DFT results

Compound, Space group, measured, Functional, Volume [Å^3/atom]
AuTiO3, No. 65, -, HSE06 hybrid DFT, 11.7
WCu3As4, No. 8, -, r²SCAN+rVV10, 16.6
TiAgAu2P5, No. 11, -, r²SCAN+rVV10, 19.9
ZrCoPd2, No. 57, -, r2SCAN meta-GGA, 15.2
Co3In3P4, Pm, -, r²SCAN+rVV10, 16.2
CoRuWTe6, P-1, -, r²SCAN+rVV10, 23.0
RbNdTa2O6, No. 14, -, r2SCAN meta-GGA, 13.1
BiVSiO6, Pc, -, r²SCAN+rVV10, 15.3
NaBi2, No. 12, -, r²SCAN+rVV10, 33.2
CaMn2As2, No. 164, -, r2SCAN meta-GGA, 21.5
Mo4RuB4, C2/m, -, r2SCAN meta-GGA, 10.7
Ag3VO4, No. 198, "Ag3VO4 (C2/c): volume = 14.55 Å³/atom (153 K, diffraction)", r2SCAN meta-GGA, 14.1
Cu2MnCl4, No. 121, -, HSE06 hybrid DFT, 23.8
Sc2ReOs4IrB2, No. 127, -, r2SCAN meta-GGA, 13.5
CoF2, No. 162, CoF2 (P42/mnm): volume = 11.68 Å³/atom (diffraction), HSE06 hybrid DFT, 11.6
Co2Ni, Cmcm, -, r2SCAN meta-GGA, 10.6